Simulation summary

Calculations on In₂AlGaN₄ (P3m1) (uniaxial [112̄0] strain of +1.6%) with GW (G0W0@PBE) yield a calculated Eg of 1.31 eV. With r2SCAN+SOC, we obtain for ZrTaSi₂ (Pmm2) (at a pressure of 2.5 GPa) a N(E) within ~0.4 eV of EF of 0.430 states/eV per atom. Calculations on LiCo3Al2O8 (R3m) with r²SCAN yield a largest local magnetic moment (spin contribution) of 0.000 Bohr magnetons. Calculations on Pt2GeSi (P4/mmm) with GGA-PBE yield a N(E) within ~0.2 eV of EF of 0.497 states/eV per atom and an average band velocity magnitude at EF of 6.272 10⁵ m/s. With GGA-PBE, we obtain for a two-dimensional crystal of BiSbSe₃ an average nearest-neighbor distance of 2.884 Å, a thickness t measured between outermost atomic centres of 6.975 Å, an a-axis lattice constant of 4.124 Å and an average distance from the Se site to the atoms in its nearest-neighbour shell of 2.955 Å. Calculations on PdTe2 (P-3m1) (at 4 GPa) with r²SCAN yield an a-axis lattice constant of 4.018 Å, a lattice parameter c of 5.048 Å, a crystal density of 8.506 g cm⁻³, an average nearest-neighbor distance of 2.697 Å, a minimum first-shell coordination distance d_min of Pd of 2.697 Å and a distance from palladium to the furthest atom in its first coordination sphere of 2.697 Å. Experimentally, PdTe2 (Cd(OH)2 (C6) type, P-3m1) at ambient pressure has a density of 8.3 g/cm³ (single crystal, X-ray density). Experimentally, PdTe2 (Cd(OH)2 type, P-3m1) at ambient pressure has a = 4.037, c = 5.126 Å (293 K, X-ray powder diffraction). With TPSS, we obtain for Ti₂SiN (R3̄m) (remark: doubtful: it includes the strain energy of another functional's geometry) an E_form of -1.18 eV/atom. With AM05, we obtain for Cu₂ScAlO₄ (P3̄m1) a cell volume per atom of 11.3 Å³ per atom. Calculations on Li2TaNbO6 (R3) (-2.25% biaxial strain in the (11-20) plane, other dimensions held) with vdW-DF-cx (remark: doubtful) yield a CBM effective mass of 1.10 m0. With GGA-PBE, we obtain for zinc sulfide (P6₃mc) (pressure 12 GPa, wurtzite (B4) input structure) a cell volume per atom of 18.0 Å³ per atom. Measurements on ZnS (P63mc) at ambient pressure find a volume of 19.81 Å³/atom (diffraction). Calculations on yttrium oxide (P3̄m1) (with the lattice vectors of La₂O₃) with GW (G0W0@PBE) yield a calculated minimum vertical band gap of 4.819 eV. Experimentally, unstrained Y2O3 (Ia-3) has a band gap of 5.6 eV (approximate). With PET-OMat-S (machine-learned potential), we obtain for molybdenum monocarbide (P3m1) (biaxial ε∥ = +3%, (0001) plane) an energy relative to the unstrained structure of 32.50 meV/atom and an average in-plane stress (tensile positive) of 13.89 GPa. With rev-vdW-DF2, we obtain for NaBiSe₂ (Fd3̄m) (remark: doubtful) a directionally averaged hole effective mass (harmonic mean) of 1.091 m0. With r²SCAN, we obtain for ZrNiSi₂ (Pmn2₁) (biaxial ε∥ = +0.8%, (001) plane) a N(E) within ~0.2 eV of EF of 0.259 states/eV per atom. Calculations on MnFe₂Ta₂O₈ (C2/c) with PBE+U yield an a-axis lattice constant of 19.50 Å, a cell parameter along the b axis of 6.104 Å, a lattice parameter c of 5.290 Å and a β (conventional cell) of 90.10 degrees. Calculations on Heusler MnNi₂Sn (Fm3̄m) with MACE-MPA-0 (machine-learned potential) yield a compression modulus of 146 GPa. With GGA-PBEsol, we obtain for Mg₂HgZnO₄ (P4mm) an E_form of -1.67 eV/atom. Calculations on V₆Cu₂CO (P4/mmm) (biaxial ε∥ = -1.5%, (001) plane) with PET-OMAD-S (machine-learned potential) yield an energy relative to the unstrained structure of 7.040 meV/atom and an average in-plane stress (tensile positive) of -6.676 GPa. Calculations on HfZr₂TaSe₈ (R3m) (at a pressure of 4 GPa) with GGA-PBEsol yield a N(E) within ~0.4 eV of EF of 0.415 states/eV per atom. Calculations on Ti₈O₁₃ (R3̄) with vdW-DF2 yield an E_form of -3.33 eV/atom. Calculations on Co3NiSi4 (R3) (-1.5% biaxial strain in the (0001) plane) with GFN1-xTB (tight binding) yield an energy relative to the unstrained structure of 3.811 meV/atom and an average in-plane stress (tensile positive) of -3.573 GPa. With GGA-PBE, we obtain for RbTlBi₂O₄ (C2) (uniaxial [100] strain of +1%) an energy relative to the unstrained structure of 0.176 meV/atom and a tension-positive uniaxial stress of 0.244 GPa. With PBE0, we obtain for half-Heusler LuNiBi (F-43m) a calculated Eg of 0.89 eV. With r2SCAN+rVV10, we obtain for SnCd₃Se₂Te₂ (P4mm) (biaxial ε∥ = +1%, (001) plane) a N(E) within ~0.2 eV of EF of 0.171 states/eV per atom. Calculations on Ru₃Cu₂NiAl₆ (Cmmm) (uniaxial [010] strain of -1.2%) with PET-MAD-S 1.6 (machine-learned potential) yield a cell volume per atom of 12.8 Å³ per atom. Calculations on Sn₂CGe (P3m1) with PBEsol+D3 yield a N(E) within ~0.2 eV of EF of 0.233 states/eV per atom. Calculations on MgZn₇O₈ (Pm) (uniaxial [001] strain of -0.5%) with GGA-PBEsol yield a CBM effective mass of 0.16 m0. With DFT-LDA, we obtain for Cd₄Te₃Se (P4̄3m) (biaxially strained by +3% in the (111) plane, cell otherwise fixed) a lowest zone-center optical phonon frequency (negative if imaginary) of 41.95 cm^-1. Calculations on alpha-PbO2-type magnesium hydride with GGA-PBE yield an a-axis lattice constant of 4.496 Å, a cell parameter along the b axis of 5.432 Å, a lattice parameter c of 4.919 Å, a crystal density of 1.455 g cm⁻³, an average nearest-neighbor distance of 1.914 Å and a minimum first-shell coordination distance d_min of Mg of 1.914 Å. When MgH2 (Pbcn) is measured, a = 4.521, b = 5.438, c = 4.934 Å (295 K, powder diffraction, on the paper's own axes). When MgH2 (tetragonal, P42/mnm) is measured, the density is 1.45 g/cm³ (298 K). With PET-OMat-S (machine-learned potential), we obtain for CdMgTe₂ (P3m1) a shear modulus (VRH average) of 12.70 GPa, a polycrystalline Young's modulus (Hill) of 33.96 GPa, an elastic stiffness coefficient c11 of 53.48 GPa, an elastic stiffness coefficient c12 of 28.95 GPa, an elastic stiffness coefficient c13 of 22.38 GPa and an elastic stiffness coefficient c33 of 58.61 GPa. With GGA-PBEsol, we obtain for PbMn₄SeTe₄ (R3m) a cell volume per atom of 31.2 Å³ per atom. Calculations on GaScO3 (Cm) with GGA-PBEsol yield a cell volume per atom of 11.2 Å³ per atom.